compound & space group & system & theory & remark & result & observed \\
\hline
AuIn$_3$P$_4$ & Pmmm, #47 & - & GGA-PBE & - & computed band gap 0.00 eV & - \\
SiO$_2$ & Pccn, #56 & -0.8% biaxial strain parallel to (100) & GGA-PBEsol & - & longest distance from Si to its first shell of neighbours 1.627 Å; strain normal to the (100) plane 0.772 % & - \\
AuCuHg2Si2 & F222 & at 15 GPa & GGA-PBEsol & - & density of states within about 0.2 eV of the Fermi level 0.330 states/eV per atom & - \\
Pt$_2$SnSe$_6$ & P$\bar{3}$m1, #164 & +3% uniaxial deformation along [0001] & r2SCAN meta-GGA & - & density of states within about 0.2 eV of the Fermi level 0.117 states/eV per atom & - \\
rutile (TiO$_2$) & - & -0.5% biaxial strain parallel to (001) & r2SCAN meta-GGA & - & lattice constant a 4.574 Å; lattice constant c 2.963 Å; density 4.279 g/cm³; mean distance to the nearest neighbour 1.948 Å; shortest distance from O to its first shell of neighbours 1.948 Å; longest distance from O to its first shell of neighbours 1.969 Å & unstrained TiO2 (rutile, P42/mnm): a = 4.58, c = 2.95 Å, density = 4.25 g/cm³ (synthetic) \\
SnNbGe2 & P-4m2 & - & GGA-PBEsol & - & density of states within about 0.2 eV of the Fermi level 0.762 states/eV per atom; mean Fermi velocity 3.527 10⁵ m/s & - \\
In$_4$Te$_2$SeS & P3m1, #156 & -1% uniaxial deformation along [11$\bar{2}$0] & PBE+D3(BJ) & doubtful: the gap is so narrow that the bands may be crossed or inverted & computed smallest direct gap 0.150 eV & - \\
wurtzite ZnSe & P63mc & - & GGA-PBE & - & volume 23.6 Å³ per atom & volume = 22.39 Å³/atom (diffraction) \\
TaPb$_2$ScO$_6$ & Pmm2, #25 & - & GGA-PBEsol & - & longest distance from Sc to its first shell of neighbours 2.178 Å & - \\
BaMg2Bi2 & P-3m1 & on the lattice of BaMg2Sb2 & MACE-MPA-0 (machine-learned potential) & - & elastic constant C44 28.50 GPa; Poisson's ratio (Hill average) 0.290; longitudinal speed of sound in a polycrystal 3.504 km/s; transverse speed of sound in a polycrystal 1.906 km/s; elastic Debye temperature 198.0 K & - \\
Pb$_6$Mn$_6$Tb & P6/mmm, #191 & - & GGA-PBE & - & lattice constant a 5.734 Å; lattice constant c 9.575 Å & - \\
CdCl$_2$ & - & 2D form & GGA-PBEsol & - & mean distance to the nearest neighbour 2.632 Å; height between the outermost atoms 2.868 Å; lattice constant a 3.822 Å; mean distance from the Cl site to its 3 nearest neighbours 2.632 Å & - \\
Ir$_2$Mn$_3$Cr$_3$ & P$\bar{6}$m2, #187 & - & DFT-LDA & - & density 12.85 g/cm³; mean distance to the nearest neighbour 2.458 Å; lattice constant a 5.107 Å; lattice constant c 4.035 Å; mean distance from the Mn site to its 12 nearest neighbours 2.520 Å & - \\
PbGe2Te3 & P-3m1 & -0.5% biaxial strain in the (0001) plane & GGA-PBE & - & lattice constant a 4.331 Å; lattice constant c 10.88 Å; density 6.909 g/cm³; mean distance to the nearest neighbour 3.050 Å; shortest distance from Ge to its first shell of neighbours 3.007 Å; longest distance from Ge to its first shell of neighbours 3.018 Å & - \\
FeMgZnH$_6$ & F$\bar{4}$3m, #216 & - & GW (G0W0@PBE) & - & computed smallest direct gap 2.776 eV & - \\
Si$_2$VMo$_2$N$_5$ & R3m, #160 & +1.5% uniaxial deformation along [0001] & PET-OMAD-S (machine-learned potential) & - & volume 8.8 Å³ per atom & - \\
InS & P$\bar{6}$m2, #187 & +1.5% biaxial strain parallel to (0001) & PET-MAD-S 1.6+D3(BJ) (machine-learned potential) & - & lowest optical phonon at the zone centre (negative if imaginary) 23.03 cm⁻¹ & - \\
SnZrMg$_2$O$_6$ & P4/mmm, #123 & - & HSE06@PBE & - & computed smallest direct gap 2.525 eV & - \\
InAuCs$_2$Cl$_6$ & Pmn2$_1$, #31 & under 4 GPa pressure & LAK & - & computed band gap 1.59 eV & - \\
Cd2BiTaO6 & R-3 & - & GGA-PBE & - & lattice constant a 5.821 Å; lattice constant c 14.53 Å; density 8.308 g/cm³; mean distance to the nearest neighbour 2.095 Å; shortest distance from Bi to its first shell of neighbours 2.383 Å; longest distance from Bi to its first shell of neighbours 2.383 Å & - \\
TiSiN2O & Cc & +0.5% uniaxial strain along [001] & SevenNet-0 (machine-learned potential) & - & energy relative to the unstrained cell 0.139 meV/atom; uniaxial stress, positive in tension 0.607 GPa & - \\
MoWGe$_2$Si$_2$ & C2/m, #12 & -1.5% biaxial strain parallel to (010) & PET-OMAD-S (machine-learned potential) & - & energy relative to the unstrained cell 8.722 meV/atom; mean in-plane stress, positive in tension -6.822 GPa & - \\
InGaAl2O6 & R3 & at 2 GPa & HSE06@PBE & - & computed band gap 4.73 eV & - \\
Sn2SSeTe2 & C2/m, #12 & - & GGA-PBE & - & formation energy -0.20 eV per atom & - \\